Calculated properties

| Formula | Symmetry | System | Method | Remark | Result | lab value |
|---|---|---|---|---|---|---|
| RbBr3 | R-3m | on the lattice of KBr3 | MACE-MPA-0 (machine-learned potential) | - | elastic constant C11 13.87 GPa; elastic constant C12 12.28 GPa; elastic constant C13 13.48 GPa; elastic constant C33 21.11 GPa; elastic constant C44 -2.33 GPa | - |
| In3GaAl2N6 | Pm | Pm-ordered, unlike-pair fraction 38% | DFT-HSE06 | - | calculated band gap 1.94 eV | - |
| TiMnAs | P-62m | - | DFT-r2SCAN | doubtful | electronic density of states near the Fermi level (within about 0.2 eV) 0.733 states/eV per atom; spin polarisation in the vicinity of the Fermi level -55.67 %; max. atomic spin moment ms 3.170 Bohr magnetons | - |
| ZnSnCl6 | P3 | - | DFT-r2SCAN | - | calculated band gap 1.82 eV | - |
| NaCuSe | P63/mmc | - | DFT-PBEsol | - | volume 19.8 Å³/atom | NaCuSe (P4/nmm): volume = 19.11 Å³/atom (diffraction) |
| Ta2Nb4As3P3 | Cm | - | PET-OMAD-S (machine-learned potential) | - | VRH shear modulus G 89.88 GPa; Young's modulus (Voigt–Reuss–Hill average) 230.1 GPa; Poisson's ratio (Voigt–Reuss–Hill average) 0.280; polycrystalline longitudinal elastic wave velocity vl 5.750 km/s; polycrystalline shear wave velocity 3.178 km/s; θD^el 415.4 K | - |
| TiTaRe3 | Fmm2 | pressure: 20 GPa | r2SCAN+rVV10 | - | electronic density of states near the Fermi level (within about 0.2 eV) 0.537 states/eV per atom | - |
| HfTa | Pm-3m | -2.25% biaxial strain in the (001) plane | r2SCAN-L | - | volume 19.9 Å³/atom | - |
| ZrMo2SnSe8 | P2/m | at 1 GPa | rev-vdW-DF2 | - | volume 22.3 Å³/atom | - |
| ScInAlN3 | P3m1 | uniaxial strain ∥ [0001]: +2.4% | LAK | - | hole eff. mass (directional harmonic avg.) 0.613 m0 | - |
| CaInAlSe4 | I-4 | - | DFT-PBEsol | doubtful: it relaxed to a cell whose proportions differ from the given one's by over 8% | volume 27.5 Å³/atom | - |
| Na2SrSe2 | P-3m1 | +2% biaxial strain in the (11-20) plane, other dimensions held | r2SCAN0 | - | calculated minimum vertical band gap 4.189 eV | - |